With PW91, we obtain for Mg2CuO3 (#71) (remark: doubtful: it includes the strain energy of another functional's geometry) an energy of formation of -1.7 eV/atom.

Calculations on Mg2CoB2O6 (#58) with PBE+U yield a volume of 10 Å³/atom.

Calculations on WMoGeSi3 (#8) with rSCAN yield a density of states within about 0.2 eV of the Fermi level of 0.077 states/eV per atom.

With PBE, we obtain for LiPd (#187) a resistivity times mean free path, ρλ (in the basal plane) of 9.371 10⁻¹⁶ Ω m² and a resistivity times mean free path, ρλ (along c) of 34.31 10⁻¹⁶ Ω m².

With PBEsol, we obtain for a 2D sheet of HfVSiGeTe8 (remark: doubtful) an electron affinity of 4.1 eV.

Calculations on Janus SnSSe (P3m1) with rVV10 yield a calculated smallest direct gap of 0.724 eV.

With PBEsol, we obtain for Y3ScSi6N8O6 (#8) (ε_[100] = -1%, uniaxial) a volume of 11 Å³/atom.

Calculations on Ru3Co2Ga5 (#166) ((0001) in-plane biaxial strain of +3%, no out-of-plane cell relaxation) with SevenNet-0 (machine-learned potential) yield an energy relative to the unstrained cell of 26.12 meV/atom and a mean in-plane stress, positive in tension of 9.478 GPa.

Calculations on SrCaCd4Bi4 (#10) (ε_biax = -3% in the (001) plane) with PBEsol yield an energy relative to the unstrained cell of 12.26 meV/atom and a mean in-plane stress, positive in tension of -2.030 GPa.

With LDA, we obtain for CaMn2SbBi (#156) (ε_[11-20] = +1.6%, uniaxial) a volume of 24 Å³/atom.

With rev-vdW-DF2, we obtain for GeZnSSe (#187) a density of 3.878 g/cm³, a mean distance to the nearest neighbour of 2.417 Å, a lattice constant a of 3.815 Å, a lattice constant c of 16.92 Å and a mean distance from the Ge site to its 3 nearest neighbours of 2.607 Å.

With HSE06@PBE, we obtain for calcite-type gallium borate (ε_[1-100] = -1.5%, uniaxial) a calculated smallest direct gap of 6.106 eV.

Calculations on InAl3O6 (#146) with PBE yield an elastic constant C13 of 99.65 GPa, an elastic constant C33 of 341.2 GPa, an elastic constant C44 of 94.41 GPa, a Poisson's ratio (Hill average) of 0.271, a longitudinal speed of sound in a polycrystal of 8.320 km/s and a transverse speed of sound in a polycrystal of 4.666 km/s.

Calculations on K2CoNiO4 (#164) with PBE yield an energy of formation of -1.1 eV/atom.

With PBE, we obtain for orthorhombic sodium tantalum oxide (#62) (remark: doubtful) a static permittivity of 338. Experimentally, it has a static permittivity of 113.8 (polycrystal, microwave measurement at 3.52 GHz).

Calculations on CoCdCr4O8 (#216) with LDA (remark: not the ground state; doubtful: it includes the strain energy of another functional's geometry) yield an energy of formation of -1.8 eV/atom.

With r²SCAN, we obtain for AgInW2O8 (P2/c) (-0.8% biaxial strain in the (001) plane) a volume of 13 Å³/atom. Measurements on unstrained AgInW2O8 (P2/c) find a volume of 12.95 Å³/atom (diffraction).

With MS2, we obtain for Na3RbF4 (Cmmm) (Imma order with 42% unlike pairs) (remark: doubtful: it includes the strain energy of another functional's geometry) an energy of formation of -2.5 eV/atom.

With PBE, we obtain for AgCuAl2 (P2/m) a volume of 15 Å³/atom.

Calculations on LiAg2As (#225) with SevenNet-l3i5 (machine-learned potential) (remark: without LO-TO splitting) yield a top optical phonon of 276 cm-1.

With PET-OMat-S (machine-learned potential), we obtain for Zr5C3Si2 (R-3m) a shear modulus (Hill average) of 94.51 GPa, a Young's modulus (Hill average) of 235.3 GPa, an elastic constant C11 of 266.9 GPa, an elastic constant C12 of 89.94 GPa, an elastic constant C13 of 100.3 GPa and an elastic constant C33 of 270.8 GPa.

Calculations on TiHfCN (#123) (ε_biax = -2% in the (001) plane) with PBE yield a volume of 11 Å³/atom.

With PET-OMat-S (machine-learned potential), we obtain for A-type lutetia (#164) (ε_biax = +1.5% in the (0001) plane) a lowest optical phonon at the zone centre (negative if imaginary) of 101.0 cm⁻¹.

Calculations on La2TiCo16 (#160) with PBE yield a net moment of 1.1 μB/atom.